Formula; Symmetry; Case; Functional; Result; experiment
monoclinic La5Na5O26V6; Pm; -; r2SCAN+U; "density ρ 4.09 g/cc; energy above the lowest-energy combination of other phases 86 meV per atom"; -
LaPd3Si; P4mm; pH: 7; a Pourbaix diagram (r2SCAN, with tabulated energies of ions and oxides); "Gibbs free energy relative to the stable Pourbaix phases at 1.23 V and pH 7 3.42 eV/atom; fraction of non-O, non-H atoms dissolved or released as gas at pH 7 and 1.23 V 40 %; PBR based on oxygen-containing solid products (pH 7, 1.23 V) 0.8"; -
orthorhombic C3HfMoTa; Cmcm; -; r2SCAN meta-GGA; net magnetization 0.00 Bohr magnetons per atom; -
tetragonal AlB2Ir5Mg2; P4/mbm; neutral Mg monovacancy; r2SCAN meta-GGA; M_tot(with vacancy) − M_tot(pristine) 0.00 Bohr magnetons; -
trigonal As2Ca2HgSe2Sn3; P-3m1; -; r2SCAN+rVV10; "modulus of rigidity 20 GPa; E 51 GPa"; -
Na6(O2)2(SeO4); P21/m; no spin; r2SCAN meta-GGA; formation energy -1.28 eV/atom; -
c-zirconium(IV) nitride; -; He in an interstitial position; r2SCAN meta-GGA; "binding energy of a single interstitial He atom -1.33 eV; volume occupied by a single inserted He atom 34.7 Å3; ΔM_tot of the cell on adding one He atom 0.00 Bohr magnetons"; -
monoclinic C5MoScW2Zr; Pm; -; DFT-LDA; "modulus of rigidity 193 GPa; E 483 GPa"; -
rhombohedral Pt2Ru3; R3m; -; r2SCAN meta-GGA; net magnetization 0.00 Bohr magnetons per atom; -
hexagonal Ni2YZn3; P6/mmm; (20-21) facet, non-spin-polarized; r2SCAN meta-GGA; surface energy per unit area 1.53 J/m2; -
rock-salt gadolinium nitride; -; -; r2SCAN meta-GGA; B0 159 GPa; -
triclinic In14LiO24Ru; P-1; -; HSE06 hybrid DFT; computed electronic band gap 2.36 eV; -
trigonal KO12Pb3SnV3; P-3; (11-20) facet; r2SCAN meta-GGA; surface energy per unit area 0.35 J/m2; -
ilmenite-type LiNbO3; R-3; -; HSE06 hybrid DFT; net magnetization 0.00 Bohr magnetons per atom; -
LiAlSi2N4; Pc; -; r2SCAN+rVV10; net magnetization 0.00 Bohr magnetons per atom; -
orthorhombic B35C2N35; Pmm2; -; HSE06+D3; formation energy -1.26 eV/atom; -
V4GaC3; P63/mmc; -; r2SCAN meta-GGA; "modulus of rigidity 174 GPa; E 420 GPa"; -
tetragonal O4Sn2Ti; P42/mbc; -; the study of doping limits (r2SCAN, against HSE06's band edges); n-type doping limit below the CBM 0.30 eV; -
tetragonal As3CsMg4; P4/mmm; -; HSE06 hybrid DFT; "computed smallest direct band-gap energy Eg,dir 1.94 eV; computed energy gap including spin-orbit interaction 1.77 eV"; -
Ni6ZnGa5; P-3m1; pH: 7; a Pourbaix diagram (r2SCAN, with tabulated energies of ions and oxides); "Gibbs free energy relative to the stable Pourbaix phases at 0 V and pH 7 0.37 eV/atom; fraction of non-O, non-H atoms dissolved or released as gas at pH 7 and 0 V 0.00 %; PBR based on oxygen-containing solid products (pH 7, 0 V) 1.2"; -
orthorhombic N3Ni8Zn2; Cmmm; -; r2SCAN meta-GGA; "modulus of rigidity 74 GPa; E 199 GPa"; -
orthorhombic IrRu2W; Ama2; -; r2SCAN meta-GGA; "√⟨v_F²⟩ 4.24 10⁵ m/s; ωp,a 4.81 eV; ωp (E ∥ b) 4.49 eV; Drude plasma frequency for E ∥ c 4.71 eV"; -
trigonal CuLuSSe; P3m1; -; DFT (PBEsol); "modulus of rigidity 32 GPa; E 86 GPa"; -
cubic Ag2O; Pn-3m; -; HSE06 hybrid DFT; "computed smallest direct band-gap energy Eg,dir 1.14 eV; computed energy gap including spin-orbit interaction 0.99 eV"; band gap 1.4 eV (direct, approximate), band gap 1.2 eV (300 K)